{"formula": "trigonal Ni-Cu-Al compound NiCuAl3", "sg": "P3m1", "xc": "EAM (force field)", "stiffness matrix element C44 [GPa]": 18.27, "Poisson's ratio (Voigt–Reuss–Hill average)": 0.441, "longitudinal wave speed cL in a polycrystal [km/s]": 4.895, "transverse wave speed cT in a polycrystalline solid [km/s]": 1.589, "elastic Debye temperature θD [K]": 214.3}
{"formula": "monoclinic TaNb2N3 (tantalum niobium nitride)", "sg": "Cm", "case": "(0 1 0) face, 8.8 Å thick film", "xc": "r2SCAN meta-GGA", "remark": "doubtful: it includes the strain energy of another functional's geometry", "surface energy γ [J m⁻²]": 3.30}
{"formula": "NbN (niobium nitride)", "case": "(10-10) surface slab, thickness ~10 Å, Ta replacing the outermost Nb atoms", "xc": "WC", "DOS within ~0.2 eV of EF [states/eV per atom]": 0.462}
{"formula": "δ-AuSn", "sg": "P63/mmc", "case": "(10-10) surface, 15.0 Å film", "xc": "r2SCAN meta-GGA", "DOS within ~0.2 eV of EF [states/eV per atom]": 0.422}
{"formula": "CuPt-type InAlP2", "xc": "PET-OMAD-S (machine-learned potential)", "Voigt–Reuss–Hill shear modulus [GPa]": 33.90, "Young's modulus (Voigt–Reuss–Hill average) [GPa]": 88.09, "stiffness matrix element C11 [GPa]": 124.9, "stiffness matrix element C12 [GPa]": 50.20, "stiffness matrix element C13 [GPa]": 42.80, "stiffness matrix element C33 [GPa]": 136.9}
{"formula": "orthorhombic WMoO6 (tungsten molybdenum oxide)", "sg": "Pmn21", "case": "two-dimensional (2D) nanosheet, 2 monolayers", "xc": "DFT-LDA", "hole effective mass mh* harmonically averaged over directions [mₑ]": 1.157}
{"formula": "tetragonal Hf-Co-Ni compound Hf5Co4Ni", "sg": "P4/mmm", "case": "Sc-for-Hf substitution (site 3 of 3), 10% Sc doping", "xc": "DFT (PBEsol)", "DOS within ~0.4 eV of EF [states/eV per atom]": 0.924, "spin polarization near EF [%]": -0.86}
{"formula": "TiMoP2", "sg": "Imm2", "xc": "DFT (PBEsol)", "formation enthalpy [eV per atom]": -1.01}
{"formula": "NbSiC2", "sg": "P3m1", "case": "Ga substituting for Si (site 2 of 4), 8.33% Ga", "xc": "DFT (PBE)", "remark": "doubtful: the average over energy may be far from the value at the Fermi level itself, and can even change the other way", "DOS within ~0.4 eV of EF [states/eV per atom]": 0.211}
{"formula": "rutile TiO2", "sg": "P42/mnm", "case": "(100) surface, 11.5 Å film", "xc": "DFT (PBEsol)", "ionization energy [eV]": 7.65, "lab value": "TiO2 (P42/mnm): ionisation energy 8 eV ((110) face)"}
{"formula": "monoclinic Bi4Sb4S6Te5Se", "sg": "Pm", "xc": "HSE06+D3(BJ)", "remark": "doubtful: it includes the strain energy of another functional's geometry", "enthalpy of mixing ΔH_mix from the R3m end members Bi2Sb2S3Te3 and Bi2Sb2S3Se3 [meV/atom]": -4.519}
{"formula": "cubic Ag2O", "xc": "PET-MAD-S 1.6+D3(BJ) (machine-learned potential)", "volume per atom [Å³/atom]": 17.7, "lab value": "volume 17.98 Å³/atom (diffraction)"}
{"formula": "AlIn2GaP4", "sg": "Pm", "xc": "GW (G0W0@PBEsol)", "theoretical band gap [eV]": 1.83, "lab value": "Al0.25Ga0.25In0.5P (alloy, F-43m): band gap 2.25 eV (disordered alloy, at direct-indirect crossover composition)"}
{"formula": "tetragonal PbSnO2 (lead tin oxide)", "sg": "P4/nmm", "case": "two-dimensional (2D) nanosheet, 1-layer slab", "xc": "PBE+D3(BJ)", "remark": "doubtful", "ionization energy [eV]": 4.27}
{"formula": "monoclinic AuTeI", "sg": "P21/c", "case": "(0 0 1) face, 14.3 Å thick film", "xc": "HSE06@PBE", "theoretical Eg (direct) [eV]": 1.653, "lab value": "bulk AuTeI (P21/c): optical gap 0.9 eV (approximate value, spectral reflectance)"}
{"formula": "Ru7Rh3", "sg": "P3m1", "xc": "MACE-MPA-0 (machine-learned potential)", "Voigt–Reuss–Hill shear modulus [GPa]": 183.9, "Young's modulus (Voigt–Reuss–Hill average) [GPa]": 464.6, "stiffness matrix element C11 [GPa]": 628.7, "stiffness matrix element C12 [GPa]": 204.2, "stiffness matrix element C13 [GPa]": 183.6, "stiffness matrix element C33 [GPa]": 554.7}
{"formula": "diamond cubic Si", "sg": "Fd-3m", "case": "(1 1 1) face, 6.3 Å slab, dangling bonds saturated with H", "xc": "SCAN", "ionization energy [eV]": 5.13}
{"formula": "orthorhombic W-Mo compound WMo2", "sg": "Fmmm", "case": "(0 1 0) face, 4.4 Å thick film", "xc": "DFT-LDA", "theoretical band gap [eV]": 0.00}
{"formula": "trigonal Zn4SSeTe2", "sg": "P3m1", "case": "neutral Te vacancy (site 2 of 2), 32-atom supercell, referenced to the pure elements", "xc": "DFT (PBE)", "formation energy [eV]": 2.64}
{"formula": "HfTi2N3", "sg": "I4/mmm", "case": "neutral Hf vacancy, 30-atom cell, from the pure elements", "xc": "r2SCAN meta-GGA", "remark": "doubtful: it includes the strain energy of another functional's geometry", "formation energy [eV]": 2.65}
{"formula": "3R-WS2", "sg": "R3m", "case": "two-dimensional (2D) nanosheet, 1-layer slab", "xc": "DFT-LDA", "ionization energy [eV]": 5.93, "lab value": "WS2 (R3m): ionisation energy 5.74 eV (film, 1 layer)"}
{"formula": "monoclinic Ba2BiTaO6", "case": "(0 1 0) face, 12.2 Å thick film", "xc": "DFT (PBE)", "surface energy γ [J m⁻²]": 0.57}
{"formula": "orthorhombic W2MoGeSi5", "sg": "Fmm2", "case": "(0 1 0) face, 20.4 Å thick film", "xc": "DFT (PBE)", "theoretical band gap [eV]": 0.00}
{"formula": "monoclinic K2Se3 (potassium selenide)", "sg": "Cc", "xc": "r2SCAN meta-GGA", "theoretical largest energy gap near the Fermi level [eV]": 0.953, "theoretical energy separation between the highest filled and lowest empty states [eV]": 0.953}